Computed values

LiNiNbO4 (space group P4322); PBE+U; magnetic moment 0.29 μB/atom
tetragonal ordered HgSe0.8Te0.2 (space group I-4m2); DFT-r2SCAN; theoretical energy gap 0.00 eV
tetragonal ordered Hf0.5Zr0.5O2 (space group P-421m); DFT-PBE (remark: without LO-TO splitting); ω_max(Γ) 764 1/cm
Al3B5N8 (space group C2); optB88-vdW (remark: doubtful: it includes the strain energy of another functional's geometry); enthalpy of formation -1.38 eV per atom
rhombohedral lead metagermanate (space group R32); PBE+D3 (remark: doubtful: it includes the strain energy of another functional's geometry); enthalpy of formation -1.27 eV per atom
tetragonal Ni3Hg2Ga (space group P4/mmm), uniaxial strain ∥ [110]: +1.5%; DFT-PBEsol; DOS near E_F (about ±0.2 eV) 0.578 states/eV per atom
trigonal BaGa2H2 (space group P-3m1); DFT-PBEsol; DOS near E_F (about ±0.2 eV) 0.057 states/eV per atom
orthorhombic In2GaTe2Se (space group Immm), pressurized to 2 GPa; DFT-PBEsol; DOS near E_F (about ±0.2 eV) 0.343 states/eV per atom
orthorhombic stannous iodide (space group Pnma); PBE0@PBE; theoretical lowest direct bandgap 3.167 eV [lab value: SnI2 (layered 2H-PbI2 type (1T) monolayer, P-3m1): band gap = 2.94 eV (monolayer, film, scanning tunnelling spectroscopy)]
HfMoS4, 2D sheet, lattice fixed to that of WMoS4; DFT-PBE; work function 6.00 eV
tetragonal Ca3Hf3Al2C2 (space group P-4m2), uniaxial strain ∥ [110]: +1%; DFT-PBE; cell volume per atom 20.7 Å³/atom
PbZn4S5 (space group I-4m2), on the lattice of CdZn4S5; DFT-PBE; average nearest-neighbor distance 2.363 Å; average of the 4 shortest interatomic distances from the Pb site 2.770 Å